Simulation summary

ordered PdSI₀.₅Br₁.₅ (Pm) by r2SCAN+rVV10 -> density 5.618 g/cm3, nearest-neighbor distance averaged over all atoms 2.522 Å, unit cell dimension a 6.488 Å, cell parameter along the b axis 3.571 Å, c lattice constant 8.799 Å, interaxial angle β in the conventional cell 111.1 deg
La-Cu-In compound La₂Cu₂In (Immm) by PBEsol -> density 7.560 g/cm3, nearest-neighbor distance averaged over all atoms 2.792 Å, unit cell dimension a 4.512 Å, cell parameter along the b axis 5.985 Å, c lattice constant 8.456 Å, mean distance between the lanthanum site and the 15 closest atoms 3.394 Å
magnesium scandium aluminum oxide (Mg₂ScAl₃O₈) (R3̄m) by r2SCAN -> density 3.568 g/cm3, nearest-neighbor distance averaged over all atoms 1.939 Å, unit cell dimension a 5.780 Å, c lattice constant 14.60 Å, average distance between Al and its 6 nearest neighbours 1.933 Å, average distance between Sc and its 6 nearest neighbours 2.072 Å
SrMg2PAs (I4mm) by r2SCAN -> density 3.422 g/cm3, nearest-neighbor distance averaged over all atoms 2.762 Å, unit cell dimension a 4.200 Å, c lattice constant 13.32 Å, mean distance between the magnesium site and the 4 closest atoms 2.609 Å
palladium indium oxide (PdInO₂) (R3̄m) by r2SCAN -> density 7.514 g/cm3, nearest-neighbor distance averaged over all atoms 2.053 Å, unit cell dimension a 3.222 Å, c lattice constant 18.68 Å, mean distance between the indium site and the 6 closest atoms 2.158 Å
ordered Hf₀.₇₅Ti₀.₂₅S₂ (C2/m) by r2SCAN -> density 5.433 g/cm3, nearest-neighbor distance averaged over all atoms 2.462 Å, unit cell dimension a 11.42 Å, cell parameter along the b axis 7.256 Å, c lattice constant 6.198 Å, interaxial angle β in the conventional cell 90.21 deg
Zr-Rh-Ni-Cu compound ZrRhNiCu (Pmmm) by r2SCAN -> density 9.371 g/cm3, nearest-neighbor distance averaged over all atoms 2.656 Å, unit cell dimension a 3.610 Å, cell parameter along the b axis 3.897 Å, c lattice constant 3.986 Å, mean distance between the zirconium site and the 12 closest atoms 2.710 Å
Z phase (TaCrN) by r2SCAN -> density 12.40 g/cm3, nearest-neighbor distance averaged over all atoms 2.102 Å, unit cell dimension a 2.995 Å, c lattice constant 7.376 Å, mean distance between the tantalum site and the 5 closest atoms 2.181 Å
scandium zirconium germanide (ScZrGe₄) (F4̄3m) by r2SCAN -> density 6.373 g/cm3, nearest-neighbor distance averaged over all atoms 2.846 Å, unit cell dimension a 7.633 Å, mean distance between the germanium site and the 6 closest atoms 2.699 Å
Ce-Pd-Ga compound CePdGa₆ (P4/mmm) by PBEsol -> density 7.617 g/cm3, nearest-neighbor distance averaged over all atoms 2.587 Å, unit cell dimension a 4.313 Å, c lattice constant 7.793 Å, mean distance between the cerium site and the 16 closest atoms 3.299 Å; vs measured: a = 4.35, c = 7.922 Å (single crystal, single-crystal X-ray diffraction)
Ti-Mo-Cu compound TiMoCu (P4/nmm) by r2SCAN -> density 7.927 g/cm3, nearest-neighbor distance averaged over all atoms 2.625 Å, unit cell dimension a 3.139 Å, c lattice constant 8.817 Å, mean distance between the molybdenum site and the 14 closest atoms 2.886 Å
TiSi (P4/mmm) by r2SCAN -> density 4.418 g/cm3, nearest-neighbor distance averaged over all atoms 2.718 Å, unit cell dimension a 2.733 Å, c lattice constant 3.821 Å, mean distance between the silicon site and the 12 closest atoms 2.723 Å; vs measured: TiSi (orthorhombic, Pnma): density 4.32 g/cm³ (theoretical density)
GeSi₅C₆ (R3) by r2SCAN -> density 3.726 g/cm3, nearest-neighbor distance averaged over all atoms 1.889 Å, unit cell dimension a 5.368 Å, c lattice constant 15.28 Å, mean distance between the germanium site and the 4 closest atoms 1.962 Å
francium cesium copper bromide (Fr₂Cs₂CuBr₃) (Cmmm) by r2SCAN -> density 4.163 g/cm3, nearest-neighbor distance averaged over all atoms 3.684 Å, unit cell dimension a 10.46 Å, cell parameter along the b axis 14.85 Å, c lattice constant 5.211 Å, average distance between Fr and its 6 nearest neighbours 3.699 Å
ordered Cd₀.₅Zn₀.₅Te (P3m1) by r2SCAN -> density 5.644 g/cm3, nearest-neighbor distance averaged over all atoms 2.701 Å, unit cell dimension a 4.460 Å, c lattice constant 7.394 Å, shortest distance between cadmium and a neighbouring atom 2.799 Å
Hf₂PtS₄Se₂ (C2/m) by r2SCAN+D3(BJ) -> density 6.934 g/cm3, nearest-neighbor distance averaged over all atoms 2.488 Å, unit cell dimension a 12.98 Å, cell parameter along the b axis 3.658 Å, c lattice constant 8.930 Å, interaxial angle β in the conventional cell 108.8 deg
ZrIrNiSi2 (I-4m2) by r2SCAN -> density 9.120 g/cm3, nearest-neighbor distance averaged over all atoms 2.442 Å, unit cell dimension a 3.788 Å, c lattice constant 10.11 Å, mean distance between the iridium site and the 4 closest atoms 2.340 Å
beryllium zinc selenide (BeZn₅Se₆) (P3m1) by r2SCAN -> density 5.128 g/cm3, nearest-neighbor distance averaged over all atoms 2.397 Å, unit cell dimension a 3.941 Å, c lattice constant 19.49 Å, mean distance between the beryllium site and the 4 closest atoms 2.338 Å
TaPt₂Se₄Te₂ (C2/m) by rVV10 -> density 8.357 g/cm3, nearest-neighbor distance averaged over all atoms 2.650 Å, unit cell dimension a 6.699 Å, cell parameter along the b axis 11.37 Å, c lattice constant 5.987 Å, interaxial angle β in the conventional cell 95.25 deg
tantalum ruthenium vanadium nitride (Ta₃RuV₂N₆) (P6̄) by r2SCAN -> density 10.88 g/cm3, nearest-neighbor distance averaged over all atoms 2.042 Å, unit cell dimension a 5.110 Å, c lattice constant 5.600 Å, mean distance between the ruthenium site and the 6 closest atoms 2.145 Å
AgMg2GaTe4 (I-42m) by r2SCAN -> density 4.739 g/cm3, nearest-neighbor distance averaged over all atoms 2.699 Å, unit cell dimension a 6.435 Å, c lattice constant 12.47 Å, mean distance between the magnesium site and the 4 closest atoms 2.789 Å
ordered LiGaS₀.₅Se₁.₅ (C2) by PBEsol -> density 3.962 g/cm3, nearest-neighbor distance averaged over all atoms 2.365 Å, unit cell dimension a 12.02 Å, cell parameter along the b axis 5.809 Å, c lattice constant 5.731 Å, interaxial angle β in the conventional cell 117.8 deg
Ti-V-Cu compound Ti₂VCu (P4₂/mmc) by r2SCAN -> density 6.073 g/cm3, nearest-neighbor distance averaged over all atoms 2.475 Å, unit cell dimension a 4.875 Å, c lattice constant 4.837 Å, mean distance between the copper site and the 12 closest atoms 2.718 Å
Ca-Zr-Pt compound CaZr₂Pt₃ (P4/mmm) by r2SCAN -> density 11.14 g/cm3, nearest-neighbor distance averaged over all atoms 2.867 Å, unit cell dimension a 3.407 Å, c lattice constant 10.37 Å, mean distance between the zirconium site and the 8 closest atoms 2.845 Å